Calculated properties

NiCoSi4 (P4/mmm, #123) by DFT (PBEsol) → mean atomic volume 12.6 Å³/atom
α-Sn (Fd-3m), at 6 GPa by DFT (PBEsol) → mean atomic volume 31.3 Å³/atom; vs lab value: Sn (Fd-3m) at ambient pressure: volume 34.19 Å³/atom (diffraction)
MoWTaP3 (P3m1, #156) by optB86b-vdW → mean atomic volume 14.9 Å³/atom
alpha-Sc, under uniaxial strain of -4.5% in the [0001] direction by PW91 → mean atomic volume 23.8 Å³/atom; vs lab value: unstrained Sc (P63/mmc): volume 24.81 Å³/atom (diffraction)
InAl3P4 (P-43m) by PET-OMat-S (machine-learned potential) → mean atomic volume 22.1 Å³/atom
Zr2CN (P4/mmm) by DFT-LDA → mean atomic volume 12.0 Å³/atom
Be (P63/mmc, #194) by r2SCAN meta-GGA → mean atomic volume 7.9 Å³/atom; vs lab value: volume 8.11 Å³/atom (diffraction)
B2 AlRh (Pm-3m, #221) by DFT (PBE) → mean atomic volume 13.5 Å³/atom
TiAgIrRu (P3m1, #156) by DFT (PBEsol) → mean atomic volume 14.9 Å³/atom
body-centered cubic Na, at 2 GPa by PET-OMAD-S (machine-learned potential) → mean atomic volume 30.3 Å³/atom; vs lab value: Na (Im-3m) at ambient pressure: volume 37.71 Å³/atom (5 K, diffraction)
zinc-blende InP (F-43m, #216) by PET-OMAD-S (machine-learned potential) → mean atomic volume 25.4 Å³/atom; vs lab value: volume 25.27 Å³/atom (diffraction)
WHfSi (P3m1, #156) by DFT-LDA → mean atomic volume 17.0 Å³/atom